Simulation summary

Q: What does PET-OMAD-S+D3(BJ) (machine-learned potential) give for LiSbO3 (R-3) (-3% biaxial strain in the (11-20) plane)?
A: The volume is 10.5 Å³ per atom.
Measurements on unstrained LiSbO3 (Pnna) find a volume of 10.78 Å³/atom (diffraction).

Q: What does MACE-MPA-0 (machine-learned potential) give for NaBa4Bi3O (I4/mcm) (+2% uniaxial strain along [001])?
A: The elastic strain energy is 1.671 meV/atom and the tension-positive uniaxial stress is 0.756 GPa.

Task: estimate the SevenNet-0 (machine-learned potential) result for La2 O6 Sc1 Ti1 (P4/mmm, tetragonal).
Answer: volume 12.9 Å³ per atom

Q: What does GGA-PBE give for FeCo9 (P-6m2) (at 1.5 GPa)?
A: The ΔV/V0 is -0.713 %.

Q: What does PET-MAD-S 1.6 (machine-learned potential) give for Nb1 O10 Ta3 (Pm, monoclinic) (-1.6% (001) biaxial strain)?
A: The volume is 13.6 Å³ per atom.

Task: estimate the GFN1-xTB (tight binding) result for boron nitride (BN) (Fmm2, orthorhombic) (-1.2% (010) biaxial strain).
Answer: wavenumber of the lowest-lying optical phonon at the Brillouin zone centre (negative if imaginary) 619.4 cm^-1

Q: What does GGA-PBEsol give for BaMn4O8 (R-3m) (on the lattice of CaMn4O8)?
A: The magnetic moment is 0.77 μ_B/atom.

Task: estimate the r²SCAN result for antimony triselenide (Sb₂Se₃) (P2₁/m, monoclinic).
Answer: formation energy per atom -0.25 eV/atom
In the lab, Sb2Se3 (Pnma) shows a formation enthalpy of -128.7 kJ/mol, or -0.26678 eV/atom (298.15 K).

Task: estimate the MACE-MPA-0 (machine-learned potential) result for KHgAs (P63/mmc).
Answer: volume 31.4 Å³ per atom
In the lab, it shows a volume of 29.24 Å³/atom (diffraction).

Q: What does DFT-LDA give for Al1 As4 In3 (P4̄3m, cubic)?
A: The volume is 26.1 Å³ per atom.

Task: estimate the GGA-PBE result for Mo1 N2 Zr1 (P6̄m2, hexagonal) (+0.5% (0001) biaxial strain).
Answer: density of states within about 0.2 eV of the Fermi energy 0.257 states/eV per atom and ⟨vF⟩ 2.447 10⁵ m/s

Task: estimate the r²SCAN result for Li1 Na2 Ni3 O6 (P1̄, triclinic).
Answer: magnetic moment 0.25 μ_B/atom